Computed values

When wurtzite BeSe is calculated with DFT-HSE06, the computed E_gap is 4.2 eV. When BeSe (F-43m) is measured, the band gap is 4.2 eV.
When BaHgF4 (space group R-3m) is calculated with GW (G0W0 from PBE), the computed min. direct gap is 4.645 eV.
We ran DFT-PBE on HfZrSi2O8 (space group I-4m2) (+2.25% shear strain between [110] and [001]) and found that its mean distance to the closest neighbouring atom is 1.728 Å, its minimum first-shell coordination distance d_min of O is 1.644 Å and its maximum first-shell bond length around oxygen is 1.651 Å.
When CoB (space group Cmcm) (uniaxial strain ε = +1.2% along [100]) is calculated with PET-OMat-S (machine-learned potential), the lowest zone-center optical phonon frequency (negative if imaginary) is 179.6 cm-1.
When VNiSi (space group F-43m) ((111) biaxial strain, ε∥ = +4.5%, ε⊥ = 0) is calculated with DFT-PBEsol, the magnetic moment is 0.3 Bohr magnetons per atom.
We ran DFT-PBEsol on ordered In1.5Ga0.5O3 (space group R3) (biaxially strained by -1.5% in the (0001) plane) and found that its unit-cell edge length a is 5.299 Å, its cell length c is 14.41 Å, its mass density is 7.254 g/cm³, its mean distance to the closest neighbouring atom is 2.034 Å, its minimum first-shell coordination distance d_min of O is 1.959 Å and its maximum first-shell bond length around oxygen is 2.258 Å.
We ran DFT-PBEsol on TiTaGe2 (space group Amm2) and found that its lowest zone-center optical phonon frequency (negative if imaginary) is 97.49 cm-1.
We ran MACE-MPA-0 (machine-learned potential) on Pt3IrSi4 (space group Pm) (biaxially strained by +1.5% in the (001) plane) and found that its mean atomic volume is 15 Å³ per atom.
We ran DFT-r2SCAN on WRe (space group Pm-3m) (under 16 GPa) and found that its mean atomic volume is 15 Å³ per atom.
When Al5InSb6 (space group P31m) (-2% biaxial strain in the (0001) plane) is calculated with DFT (LDA) (remark: doubtful), the low-frequency dielectric constant is 13.
When Ba2ScFeO5 (space group Imma) is calculated with PBE+U, the unit-cell edge length a is 5.960 Å, the b is 15.70 Å and the cell length c is 6.076 Å.
When TiNbMo2O10 (space group P4mm) is calculated with DFT-PBE (remark: doubtful), the cell length c is 4.212 Å.
We ran SevenNet-l3i5 (machine-learned potential) on Rb2BiPb3 (space group R-3m) and found that its C44 is 5.72 GPa, its Voigt-Reuss-Hill Poisson ratio ν_VRH is 0.375, its longitudinal acoustic velocity (polycrystalline average) is 2.158 km/s, its transverse elastic wave velocity in the polycrystal is 0.965 km/s and its Debye temperature from elastic wave velocities is 96.21 K.
When Heusler MnFe2Al (space group Fm-3m) is calculated with MACE-MPA-0 (machine-learned potential), the bulk modulus B0 is 177 GPa.
When MgZnO2 (space group Cm) (-3% biaxial strain in the (001) plane) is calculated with DFT-PBEsol, the elastic strain energy is 14.63 meV per atom and the mean biaxial stress (tension positive) is -6.632 GPa.
We ran DFT-r2SCAN on RhAuSn2 (space group P-3m1) and found that its mean atomic volume is 21 Å³ per atom.
We ran DFT-PBEsol on IrWO5 (space group Amm2) and found that its DOS within ~0.2 eV of EF is 0.242 states/eV per atom.
We ran DFT-PBE on Pb6OTe5 (space group C2/m) and found that its average of the 6 shortest interatomic distances from the Te site is 3.316 Å.
When HfTiB2 (space group P21/m) (+1% biaxial strain in the (001) plane, other dimensions held) is calculated with PET-OMat-S (machine-learned potential), the elastic strain energy is 3.397 meV per atom and the mean biaxial stress (tension positive) is 4.474 GPa.
When NaCl-type YbTe is calculated with MS2 (remark: 4f levels left out), the computed min. direct gap is 2.504 eV.
When In4Ga2N3As3 (space group Cm) is calculated with DFT-PBEsol, the average of the 4 shortest interatomic distances from the N site is 2.168 Å.
When FeVO4 (space group Cmmm) is calculated with SevenNet-0 (machine-learned potential), the mean atomic volume is 11 Å³ per atom. In experiments on FeVO4 (Cmcm), the volume is 11.86 Å³/atom (diffraction).
We ran GW (G0W0 from PBE) on 1T-SnSe2 (space group P-3m1) (uniaxial strain ε = +1.5% along [11-20]) and found that its computed E_gap is 0.6 eV. As measured, unstrained SnSe2 (trigonal, P-3m1) has a band gap of 0.97 eV (indirect).
We ran DFT-PBE on TiTa2MoAl8 (space group Imm2) (remark: doubtful: it includes the strain energy of another functional's geometry) and found that its formation energy from the elements is -0.3 eV per atom.